* Hg2WO4 (space group C2/c): an optimally tuned hybrid with spin-orbit coupling calculated E_g 3.51 eV
* ScAlBr6 (space group R3): r2SCAN+rVV10 magnetic moment 0.00 μB per atom
* beta-V2O5 (space group P21/m): G₀W₀@r2SCAN lowest direct r2SCAN+G0W0 bandgap 3.13 eV, offset of the smallest direct gap above the band gap in G0W0 starting from r2SCAN 0.28 eV; vs experimental value: V2O5 (Pmmn): smallest direct gap 2.3 eV (powder, diffuse reflectance)
* orthorhombic SrCd4Al (space group Cmmm): GGA-PBEsol magnetic moment 0.00 μB per atom